- Mn₃Co₄Ge₄ [Immm]: DFT-PBE lattice constant a 3.643 Å, lattice constant b 6.715 Å, lattice constant c 12.14 Å
- cuprite (copper(I) oxide), ε_biax = +1.6% in the (110) plane: DFT-HSE06 computed band gap 1.87 eV [expt.: unstrained Cu2O (Pn-3m): band gap = 2.2 eV (direct)]
- NiAs-type nickel bismuthide: DFT-r2SCAN lowest optical phonon at the zone centre (negative if imaginary) 93.32 cm⁻¹
- Zn₈S₅Se₃ [P3m1], +2% uniaxial strain parallel to [11̄00]: HSE06@PBE computed smallest direct gap 2.414 eV
- YGaGe [P6̄2m], fixed YGaPb cell: DFT-PBEsol computed band gap 0.00 eV
- Sr₂InPS₆ [Pmm2]: DFT-PBE (remark: doubtful: it includes the strain energy of another functional's geometry) formation energy -0.93 eV per atom
- Fe₇Co₅Ni₂ [P2/m], ε_biax = -1% in the (001) plane: PET-OMat-S (machine-learned potential) energy relative to the unstrained cell 1.203 meV/atom, mean in-plane stress, positive in tension -1.505 GPa
- CuAu-ordered InGaSb₂ [P4̄m2]: PET-OMat-S (machine-learned potential) volume 33.2 Å³ per atom
- Ge₇Si [P3m1]: B3PW91 computed smallest direct gap 0.965 eV
- WMoS₄ [P6̄m2]: DFT (LDA) (remark: doubtful: it includes the strain energy of another functional's geometry) formation energy -1.12 eV per atom
- BaCaMg₄As₄ [P2/m]: DFT-PBEsol bulk modulus 51 GPa
- cubic strontium stannate: PET-OMAD-S (machine-learned potential) volume 13.4 Å³ per atom [expt.: SrSnO3 (Pnma): volume = 13.07 Å³/atom (diffraction)]
- CsRbCl₈ [Pc], ε_biax = +1.5% in the (100) plane: DFT-r2SCAN computed band gap 2.73 eV
- cadmium metastannate [R32], ε_biax = +3% in the (0001) plane: DFT-r2SCAN (remark: doubtful) hole mass (harmonic mean over directions) 1.526 m_e
- ZrSe2 [P-3m1]: PBE+D3(BJ) volume 24.3 Å³ per atom
- Zr₁₀AlGaSi₆ [P3̄1m]: PET-MAD-S 1.6 (machine-learned potential) (remark: without LO-TO splitting) highest zone-center phonon frequency 372 cm⁻¹
- aluminum antimonate [P3₁21], at 6 gigapascals: DFT-HSE06 computed smallest direct gap 4.318 eV
- GaAlNAs [Pmm2]: DFT-PBE density of states within about 0.2 eV of the Fermi level 0.153 states/eV per atom, mean Fermi velocity 4.497 10⁵ m/s
- Hf2N2Se [P-3m1]: DFT-PBEsol hole mass (harmonic mean over directions) 0.377 m_e, shear modulus (Hill average) 88.07 GPa, Young's modulus (Hill average) 225.6 GPa, elastic constant C11 295.0 GPa, elastic constant C12 149.0 GPa
- BaPbIrO₄ [I4mm]: DFT-PBEsol formation energy -1.46 eV per atom
- ThCu₂ [P6/mmm]: MACE-MPA-0 (machine-learned potential) (remark: without LO-TO splitting) highest zone-center phonon frequency 177 cm⁻¹
- CaSrSn2O6 [P4/mmm]: DFT-PBE lowest optical phonon at the zone centre (negative if imaginary) -125.3 cm⁻¹
- SnGe [Pmma], at 6 gigapascals: GFN1-xTB (tight binding) volume 26.2 Å³ per atom
- Li₂MnF₅ [C2/c], -1% uniaxial strain parallel to [010]: TPSS (remark: not the ground state) net magnetic moment 0.50 μB per atom